crystal	space group	case	lab value	method	average volume per atom [A^3/atom]
VCu2RbS4	Ama2, No. 40	-	volume = 22.71 Å³/atom (293 K, diffraction)	HSE06	23.8
ZnCd4SeTe4	R3m, No. 160	-	-	Stillinger-Weber (force field)	31.5
HfZrV10	C2/m	-	-	r2SCAN	14.8
Nb5In3	Cmmm	-	-	HSE06	18.9
Al4ScSb3P2	P1, No. 1	-	-	LDA	25.5
RuRhPt2	P4/mmm	-	-	PET-OMAD-S (machine-learned potential)	14.2
NaCl-type BaO	-	-	-	LDA	20.4
VNbCo2	P4/mmm, No. 123	-	-	SOGGA	12.3
Pd4BaO8	R-3m, No. 166	-	-	LDA	15.2
Al2NiZn2Zr3Mg	Amm2, No. 38	-	-	PET-OMat-S (machine-learned potential)	17.5
Li2O	Fm-3m	-	volume = 8.18 Å³/atom (diffraction)	PET-OMat-S+D3(BJ) (machine-learned potential)	7.7
Ti3N2O3	Cmcm, No. 63	-	-	PBEsol	11.3
Hf3N2	R3m, No. 160	-	-	r2SCAN	13.9
CdAs2PbO6	R3, No. 146	-	-	SevenNet-l3i5 (machine-learned potential)	17.8
CoTi2Si	F-43m, No. 216	-	-	r2SCAN	13.4
KRbCs2F4	P2/m, No. 10	-	-	PBEsol+D3(BJ)	22.4
Pt6SrB2	P6/mmm, No. 191	-	-	SevenNet-0 (machine-learned potential)	17.3
MgZnO2	P4/mmm	+1% uniaxial strain along [110]	-	PBEsol	9.6
PbSn4S2Se3	Imm2, No. 44	-	-	PET-OMat-S (machine-learned potential)	27.3
AlAgO2	P3m1, No. 156	-	AlAgO2 (P63/mmc): volume = 11.09 Å³/atom (diffraction)	MACE-MPA-0+D3(BJ) (machine-learned potential)	11.0
Ca2RhCuGa	Imm2	-	-	PET-OMat-S (machine-learned potential)	20.9
rock salt AlN	-	-2% biaxial strain in the (110) plane	unstrained AlN (P63mc): volume = 10.43 Å³/atom (diffraction)	PBEsol+D3	8.0
Al4GaSb2As3	R3m, No. 160	-	-	r2SCAN	25.4
NbPt3	Pm-3m	-	NbPt3 (P21/m): volume = 15.35 Å³/atom (diffraction)	CHGNet 0.3.0 (machine-learned potential)	16.0